DFT results

We ran r2SCAN on beta-Si3N4 in P63/m and found that its ⟨ε_∞⟩ is 4.032, its direction-averaged n(0) is 2.008 and its optical anisotropy Δn (n_e − n_o) is 0.022. As measured, Si3N4 (P63/m) has an electronic permittivity of 4 and a refractive index of 2.02 (β, single crystal, at 589 nm, in the basal plane, immersion).
When cubic ordered ZnTe0.75S0.25 in P-43m, cubic ((001) in-plane biaxial strain of -1.6%) is calculated with PBEsol (remark: doubtful), the ⟨ε_∞⟩ is 8.579.
When hexagonal aluminum monoxycarbide in P-6m2, hexagonal (at 3 GPa) is calculated with LDA, the ⟨ε_∞⟩ is 5.232, the direction-averaged n(0) is 2.287 and the lowest zone-center optical phonon frequency (negative if imaginary) is 315.9 cm-1. In experiments on Al2CO (hexagonal, P63mc) at ambient pressure, the refractive index is 2.11 (at 589 nm, in the basal plane).
When rock salt rubidium chloride is calculated with r2SCAN, the ⟨ε_∞⟩ is 2.243, the direction-averaged n(0) is 1.498 and the optical anisotropy Δn (n_e − n_o) is 0.000. When it is measured, the electronic permittivity is 2.18 (298 K) and the refractive index is 1.493 (cubic, at 589 nm, 298 K).
When tetragonal K2Ca2AsBi in P4mm, tetragonal is calculated with PBE (remark: doubtful), the ⟨ε_∞⟩ is 6.710 and the direction-averaged n(0) is 2.590.
When NaCl-type sodium hydride is calculated with PBE, the ⟨ε_∞⟩ is 3.151, the direction-averaged n(0) is 1.775 and the optical anisotropy Δn (n_e − n_o) is 0.000. As measured, it has a refractive index of 1.47 (B1, at 589 nm).
We ran PBE on cubic ordered Sc0.5In0.5N in Fd-3m, cubic and found that its ⟨ε_∞⟩ is 9.335, its direction-averaged n(0) is 3.055 and its optical anisotropy Δn (n_e − n_o) is 0.000.
We ran PBE on beta-lead fluoride and found that its ⟨ε_∞⟩ is 3.327, its direction-averaged n(0) is 1.824 and its optical anisotropy Δn (n_e − n_o) is 0.000. Experiment gives PbF2 (Fm-3m) an electronic permittivity of 2.9 (fluorite, approximate value) and a refractive index of 1.767 (CaF2 type, at 589 nm).
We ran PBE+D2 on 3R-molybdenum disulfide in R3m, rhombohedral and found that its ⟨ε_∞⟩ is 13.09. As measured, MoS2 (2H, P63/mmc) has an electronic permittivity of 6.25 (along c, infrared reflectivity).
We ran PBE on zinc blende aluminum phosphide ((111) in-plane biaxial strain of +1%) and found that its ⟨ε_∞⟩ is 8.160, its direction-averaged n(0) is 2.857 and its optical anisotropy Δn (n_e − n_o) is -0.018. Experimentally, unstrained AlP (F-43m) has an electronic permittivity of 7.54. Experimentally, unstrained AlP (zincblende, F-43m) has a refractive index of 3 (at 500 nm).
We ran PBEsol on RbYOSe in Pmm2 (remark: doubtful) and found that its ⟨ε_∞⟩ is 3.960.
We ran PW91 on rhombohedral ordered Sc0.5Al0.5N in R3m, rhombohedral ((10-10) in-plane biaxial strain of +1.5%) and found that its ⟨ε_∞⟩ is 5.943 and its direction-averaged n(0) is 2.438.
We ran PBEsol on tetragonal MgTe3 (magnesium telluride) in P-42_1m, tetragonal (remark: doubtful) and found that its ⟨ε_∞⟩ is 21.06 and its direction-averaged n(0) is 4.589.
When hexagonal ordered InGa0.5Al0.5O3 in P-6m2, hexagonal ((0001) in-plane biaxial strain of +1%) is calculated with PBEsol, the ⟨ε_∞⟩ is 4.438.
We ran PBEsol on tetragonal hafnium germanate in P-4m2, tetragonal (remark: doubtful) and found that its ⟨ε_∞⟩ is 5.784 and its direction-averaged n(0) is 2.405.
When trigonal ordered In0.25Sc0.25Al0.5N in P3m1, trigonal is calculated with LDA, the ⟨ε_∞⟩ is 5.900.
We ran PBE on Tl3AsSe3 in R3m (remark: doubtful) and found that its ⟨ε_∞⟩ is 10.39 and its direction-averaged n(0) is 3.224. In the lab, it shows a refractive index of 3.15 (single crystal, at 3390 nm, light polarisation listed as perpendicular, [100] acoustic wave).
We ran PBEsol on orthorhombic Ga3P2As in Imm2, orthorhombic (remark: doubtful) and found that its ⟨ε_∞⟩ is 11.53 and its direction-averaged n(0) is 3.396.
When hexagonal TiSiC2 in P6_3mc, hexagonal (uniaxial strain ∥ [0001]: +3%) is calculated with PBE (remark: doubtful), the ⟨ε_∞⟩ is 13.11 and the direction-averaged n(0) is 3.621.
When BaCaTi2O6 in Amm2 is calculated with PBE, the ⟨ε_∞⟩ is 5.665 and the direction-averaged n(0) is 2.380.
We ran PBE+D3(BJ) on cubic lead metasilicate in Pm-3m, cubic and found that its ⟨ε_∞⟩ is 5.864, its direction-averaged n(0) is 2.422 and its optical anisotropy Δn (n_e − n_o) is 0.000. Measurements on PbSiO3 (alamosite, P2/c) find a size of the birefringence of 0.021 (single crystal, at 589 nm). Measurements on PbSiO3 (monoclinic) find a refractive index of 1.961 (at 589 nm, anisotropic crystal).
When Cu2GaInO4 in P-3m1 is calculated with PBEsol (remark: doubtful), the ⟨ε_∞⟩ is 5.724.
We ran PBE on orthorhombic ordered Ba0.5Sr0.5ZrO3 in Amm2, orthorhombic (initial space group Amm2) and found that its ⟨ε_∞⟩ is 4.723 and its direction-averaged n(0) is 2.173.
We ran LDA on matlockite-type BaFBr and found that its ⟨ε_∞⟩ is 3.395, its direction-averaged n(0) is 1.843 and its optical anisotropy Δn (n_e − n_o) is -0.023. Experimentally, it has a refractive index of 1.724 (powder, at 589 nm, along c, grain immersion in white light).